CaLa2B10O19 (C2): theory against experiment

Band gap: calculated: r2SCAN 5.37 eV; HSE06 7.58 eV; GW (G0W0 from r2SCAN) 9.13 eV | expt.: 8.3 eV
Volume: calculated: r2SCAN 10.34 Å³/atom | expt.: 10.33 Å³/atom (diffraction)
Density: calculated: r2SCAN 3.66 g/cm³ | expt.: 3.665 g/cm³ (single crystal, calculated from X-ray cell)